First-principles data

formula, space group, case, functional, remark, net magnetic moment [μB/atom], experiment
HfFe4Pd, #216, shear strain of +4.5% between the [110] and [001] directions, DFT (PBEsol), -, 1.3, -
AlB2-type chromium diboride, -, -, DFT (PBEsol), -, 0.2, -
Ni5As, #65, -, WC, -, 0.0, -
MgFe2O3, #12, at a pressure of 4.5 GPa, HSE06 hybrid DFT, not the ground state; doubtful, 0.0, -
TiMnRhSn, #216, with the lattice vectors of TiMnCoSn, DFT-LDA, -, 0.0, -
L10 iron platinum, -, +3% uniaxial deformation along [100], DFT (PBEsol), -, 1.6, unstrained FePt (P4/mmm): net moment 1.7 μB/atom
ZrNb2ReS8, #156, ε_biax = -1.6% in the (0001) plane, HSE06+D3(BJ), doubtful, 0.1, -
ilmenite-type MnNiO3, -, ε_biax = -2% in the (0001) plane, r2SCAN meta-GGA, -, 0.2, "unstrained MnNiO3 (R-3): saturation moment per atom 0.088 μB (298 K, room temperature, not ground state)"